DFT results

Compound & Symmetry & System & Method & Remark & Result & observed \\
\hline
CSi3 & R3m & neutral Si vacancy (next to 3 C), 28-atom cell & GGA-PBEsol & - & D(E) averaged from about 0.4 eV below to about 0.4 eV above EF 0.175 states/eV per atom & - \\
HfZrTiN3 & P3m1 & - & PBE+rVV10L+U & - & D(E) averaged from about 0.4 eV below to about 0.4 eV above EF 0.338 states/eV per atom & - \\
trigonal W₄SeTe₇ & P3m1 & Sb dopant on a W site (site 2 of 4), 1 in 12 & rVV10 & - & substitutional energy 2.70 eV & - \\
trigonal Ga₂TeSe & P3m1 & - & r2SCAN meta-GGA & doubtful: it includes the strain energy of another functional's geometry & formation enthalpy -0.54 eV/atom & - \\
monoclinic AlGaIn₂O₆ & Cm & neutral missing O atom (site 1 of 6), 30-atom cell & DFT-LDA & - & theoretical largest gap near EF 1.596 eV; theoretical HOMO-LUMO gap 1.596 eV & - \\
rhombohedral SrBaF₄ & R-3m & (11-20) surface plane, 8.6 Å film & GGA-PBE & - & ionisation energy 6.45 eV & - \\
tetragonal NbTiC₂ & P4/mmm & - & GGA-PBE & - & D(E) averaged from about 0.2 eV below to about 0.2 eV above EF 0.317 states/eV per atom; mean Fermi speed 6.280 10⁵ m/s & - \\
monoclinic Mo₆Li₂P₃Cl₃ & Pm & freestanding sheet, 1 layer & PBE+D3(BJ) & - & mean NN distance 2.509 angstrom; geometric thickness (center to center of the outermost atoms) 5.859 angstrom; lattice parameter a 4.379 angstrom; b-axis lattice constant 8.442 angstrom & - \\
monoclinic Ge₆SiC₃ & Cm & - & GFN1-xTB (tight binding) & - & theoretical band gap 0.00 eV & - \\
GaGeTe & R-3m & sheet, 1 layer & DFT-LDA & - & cleaving energy 0.21 J m⁻² & - \\
BiRuO3 & R3c & - & GGA-PBE & doubtful: it includes the strain energy of another functional's geometry & formation enthalpy -0.87 eV/atom & - \\
orthorhombic W₂GeSi₃ & Amm2 & (010) surface plane, 9.2 Å film & GGA-PBEsol & - & E_vac − EF 4.48 eV & - \\
rhombohedral Ag₃Au & R-3m & (11-20) surface plane, 8.6 Å film & GGA-PBEsol & - & E_vac − EF 4.50 eV & - \\
trigonal NbTiBa₂S₆ & P-3m1 & - & GGA-PBEsol & doubtful: the cell and its end members may not have kept one structure & mixing energy relative to BaTiS₃ and BaNbS₃ in the P63/mmc structure -20.51 meV per atom & - \\
orthorhombic antimony(III) sulfide & Pnma & freestanding sheet, 3 layers & HSE06@PBE & doubtful: the step to a band edge, which was taken from another method's bands, may not hold here & electron affinity (EA) 3.97 eV & - \\
D023 zirconium trialuminide & - & (100) surface plane, 8.0 Å film & GGA-PBE & - & E_vac − EF 4.25 eV & ZrAl3 (phase not stated): work function = 3.31 eV (1400 K, approximate) \\
monoclinic Si₅C₃Ge₂ & C2 & - & GGA-PBEsol & - & lattice parameter a 10.59 angstrom; b-axis lattice constant 4.826 angstrom; length of lattice vector c 7.549 angstrom; ρ_calc 3.844 g/cm3; mean NN distance 2.011 angstrom; conventional-cell β 133.9 deg & - \\
hexagonal hafnium mononitride & P6₃/mmc & (10-10) surface plane, 8.1 Å film & vdW-DF-C09 & - & theoretical band gap 0.00 eV & bulk HfN (Fm-3m): band gap = 0 eV (a metal, no gap) \\
tetragonal hafnium titanate & I-4m2 & - & SevenNet-0+D3(BJ) (machine-learned potential) & - & V/N 12.8 A^3/atom & - \\
tetragonal TiZr₂HfO₈ & P-42m & neutral native Ti interstitial, 24-atom cell, from the pure elements & GGA-PBEsol & - & defect formation enthalpy ΔHf 1.18 eV & - \\
tetragonal NbZrN₂ & P4/mmm & - & GGA-PBEsol & - & theoretical band gap 0.00 eV & - \\
antifluorite dipotassium telluride & - & (111) surface plane, 4.8 Å film & rSCAN & doubtful: it includes the strain energy of another functional's geometry & surface energy 0.16 J m⁻² & - \\
wurtzite GeC & P63mc & neutral Ge interstitial, 48-atom cell, Ge-rich & PET-OMat-S (machine-learned potential) & - & defect formation enthalpy ΔHf 8.99 eV & - \\
triclinic Ti₂SiGeN₄O₂ & P1 & - & GGA-PBE & - & mixing energy relative to TiGeN₂O and TiSiN₂O in the Cc structure 2.652 meV per atom & - \\
monoclinic AlYIn₂N₄ & Pm & Zn dopant on an Y site, 1 in 4 & MACE-MPA-0 (machine-learned potential) & - & substitutional energy 3.18 eV & - \\
monoclinic Mg₅S₃Se₂ & Cm & (010) surface plane, 6.1 Å film & r2SCAN meta-GGA & - & theoretical minimum direct band gap 3.408 eV & - \\
rhombohedral InScN₂ & R-3m & neutral missing Sc atom, 28-atom cell & GGA-PBE & doubtful & net magnetic moment of the simulation cell (spin only) 0.477 Bohr magnetons; maximum spin magnetic moment on a single atom 0.040 Bohr magnetons & - \\
hexagonal tungstic oxide & P6/mmm & (11-20) surface plane, 5.0 Å film & AM05 & - & theoretical band gap 0.00 eV & WO3 (P6/mmm): band gap = 2.81 eV (nanostructure, UV-vis diffuse reflectance) \\
trigonal Al₂Ta₃TiC₂ & P3m1 & neutral antisite Al on the Ta sublattice (site 1 of 3), 32-atom cell & r2SCAN meta-GGA & - & average outward movement of the atoms coordinating the defect site 0.002 angstrom; maximum host-atom displacement 0.051 angstrom & - \\
orthorhombic palladium monosilicide & - & (010) surface plane, 5.1 Å film & GGA-PBEsol & - & D(E) averaged from about 0.2 eV below to about 0.2 eV above EF 0.382 states/eV per atom & - \\
monoclinic Zn₆S₂Se₃Te & Pm & neutral native Se interstitial, 24-atom cell, from the pure elements & r2SCAN meta-GGA & - & defect formation enthalpy ΔHf 2.52 eV & - \\
GaSe & P63/mmc & (10-10) surface, 16.3 Å film & DFT-LDA & - & E_vac − EF 5.15 eV & GaSe (P-6m2): work function = 5.2 eV (ultraviolet photoemission in ultrahigh vacuum) \\